Simulation summary

Q: What does DFT-r2SCAN give for Sc2InN (R-3m, rhombohedral)?
A: The average volume per atom is 17 Å^3/atom.

Task: estimate the DFT-r2SCAN result for Sr2Rh2CuGe3 (Amm2).
Answer: average volume per atom 20 Å^3/atom

In the lab, Yb3Sn5 (Cmcm) shows a volume of 26.99 Å³/atom (293 K, diffraction).
Task: estimate the DFT-r2SCAN result for Yb3Sn5 (Cmcm, orthorhombic).
Answer: average volume per atom 26 Å^3/atom

Q: What does DFT-r2SCAN give for SrCuF6 (P-1)?
A: The average volume per atom is 12 Å^3/atom.

Q: What does r²SCAN+rVV10 give for Na2Tl3GaBr6 (C2/m)?
A: The average volume per atom is 31 Å^3/atom.

Q: What does r²SCAN+U give for Ni2Mn3V(PO4)6 (P1)?
A: The average volume per atom is 12 Å^3/atom.

Task: estimate the DFT-r2SCAN result for Ta5Mn4Pd (P4/mmm, tetragonal).
Answer: average volume per atom 15 Å^3/atom

Task: estimate the DFT-r2SCAN result for HfVCo (Amm2).
Answer: average volume per atom 15 Å^3/atom